Simulation summary

Calculations on NiIr2VSi4 (space group P4/mmm) with GGA-PBE yield a volume per atom of 12.7 Å3/atom.

Calculations on Pd2RuNiGe2 (space group P-6m2) (at 5 GPa) with GGA-PBEsol yield a volume per atom of 13.3 Å3/atom.

Measurements on Bi8Te9 (R-3m) find a volume of 34.02 Å³/atom (diffraction). With PBE+D3(BJ), we obtain for Bi8Te9 (space group R-3m) a volume per atom of 33.7 Å3/atom.

With PET-OMat-S (machine-learned potential), we obtain for SnCd2GeAs4 (space group Fmm2) a volume per atom of 28.0 Å3/atom.

Calculations on MgScAlO4 (space group R3m) with MACE-MPA-0+D3(BJ) (machine-learned potential) yield a volume per atom of 11.4 Å3/atom.

Calculations on WGeSi (space group Ibam) with GGA-PBEsol yield a volume per atom of 14.2 Å3/atom.

Calculations on Cu2CdSnO4 (space group C2/m) (-1.5% biaxial strain in the (001) plane) with GGA-PBE yield a volume per atom of 14.2 Å3/atom.

With PET-MAD-S 1.6 (machine-learned potential), we obtain for BaSrNBr (space group R3m) (+2.4% uniaxial strain along [0001]) a volume per atom of 27.2 Å3/atom.

Calculations on FeTmSi3 (space group Cmmm) with GGA-PBE yield a volume per atom of 16.3 Å3/atom.

With WC, we obtain for Cu2Ag5In3 (space group Pm) (at 3 GPa) a volume per atom of 17.7 Å3/atom.

With r²SCAN+rVV10, we obtain for Pt3CoGeSi3 (space group Pm) a volume per atom of 14.4 Å3/atom.

With LDA, we obtain for B2NP (space group R3m) a volume per atom of 8.6 Å3/atom.